[PBE] trigonal Cr1 N4 Nb1 Ta2 in #156, -1.5% biaxial strain in the (11-20) plane: net spin moment = 0.15 μB/atom
[PBEsol] LuFe2O4 in R-3m, spins alternating (10-10) planes: net spin moment = 0.00 μB/atom [expt.: LuFe2O4 (charge-ordered layered rhombohedral-derived, R-3m): saturation moment per atom 0.4143 μB (magnetisation)]
[PBEsol] MnFe2 in C2/m, +2.4% uniaxial strain along [001], other dimensions held: net spin moment = 0.00 μB/atom
[r²SCAN] monoclinic Ca1 Mn1 Te2 in #12: net spin moment = 0.00 μB/atom
[PBEsol] orthorhombic Co1 Cu1 in #65: net spin moment = 0.77 μB/atom
[PBEsol] tetragonal Cr2 F8 In1 Li1 in #97, +2.4% biaxial strain in the (001) plane: net spin moment = 0.67 μB/atom
[PBEsol+U] tetragonal Ca1 F4 Mn1 in #140, +1.2% biaxial strain in the (001) plane: net spin moment = 0.83 μB/atom
[LDA] FeNi2Ge in P4/mmm, +1% biaxial strain in the (001) plane (remark: not the ground state): net spin moment = 0.58 μB/atom
[r²SCAN] tetragonal Au2 Mn1 in #139, +3% biaxial strain in the (001) plane: net spin moment = 1.39 μB/atom [expt.: unstrained Au2 Mn1 (I4/mmm): saturation moment per atom 1.16 μB (in a saturating field, field-induced ferromagnetic state, above 20 kOe)]
[PBE+U] monoclinic O6 Se2 V1 in #14: net spin moment = 0.11 μB/atom
[PBE] Co2PtCu4 in R3m, -3.6% biaxial strain in the (0001) plane, other dimensions held: net spin moment = 0.46 μB/atom
[LDA (VWN)] cubic Co2 Ta1 in #227: net spin moment = 0.00 μB/atom
[r²SCAN] Li2NiInF7 in Imma: net spin moment = 0.00 μB/atom
[r²SCAN] orthorhombic Fe1 O3 Rh1 in #62: net spin moment = 0.00 μB/atom
[PBE] cubic O3 Pb1 Ru1 in #221: net spin moment = 0.37 μB/atom
[LDA+U] monoclinic Fe1 O3 Si1 in #15, spins alternating (001) planes: net spin moment = 0.00 μB/atom
[PBE] trigonal Fe1 Ni2 O3 in #164, +0.8% biaxial strain in the (10-10) plane (remark: not the ground state): net spin moment = 1.29 μB/atom
[PBE+U] K2NiSi2O6 in Fdd2: net spin moment = 0.18 μB/atom
[RPBE] Mn2BiAs in P-6m2: net spin moment = 1.73 μB/atom
[r²SCAN] rhombohedral F3 O4 Pb3 V1 in #146: net spin moment = 0.00 μB/atom
[revTPSS] β-Co: net spin moment = 1.66 μB/atom [expt.: saturation moment per atom 1.74 μB (fcc, saturation magnetization)]
[PBEsol] FeIrPd2 in Fm-3m: net spin moment = 0.85 μB/atom
[PW91] Heusler MnCo₂Sb: net spin moment = 1.50 μB/atom
[LDA] 1T-VS₂, on the lattice of TaS2: net spin moment = 0.18 μB/atom